Calculated properties

| crystal | symmetry | system | functional | average volume per atom [A^3/atom] | measured |
|---|---|---|---|---|---|
| Zr6WPd | I4/mmm | - | SevenNet-0 (machine-learned potential) | 21.4 | - |
| C | C2/m | -1% uniaxial strain along [100] | MACE-MPA-0 (machine-learned potential) | 6.1 | unstrained C (Fd-3m): volume 5.67 Å³/atom (283 K, diffraction) |
| Co8Ru4W2NbTi | I4mm | - | r²SCAN | 12.4 | - |
| C5FeO5 | C2/c | - | r²SCAN+D3(BJ) | 15.0 | volume 16.01 Å³/atom (diffraction) |
| C12H8N2Te4 | P-1 | at 1 GPa | r²SCAN+D3(BJ) | 12.3 | - |
| ZnIrCrTi | F-43m | -2% strain applied along the [001] axis | GGA-PBEsol | 13.7 | - |
| Ti4NiRh | P4/mmm | -1% biaxial strain in the (001) plane | PET-OMAD-S (machine-learned potential) | 14.4 | - |
| FeLu2LiO6 | R-3 | parallel spin configuration | r²SCAN | 10.1 | - |